How well do first-principles methods describe C8H8N2O3 (P-1)?

### Volume
| source | value | notes |
|---|---|---|
| lab | 9.53 Å³/atom | 130 K, diffraction |
| r2SCAN+rVV10 | 9.07 Å³/atom | calculated |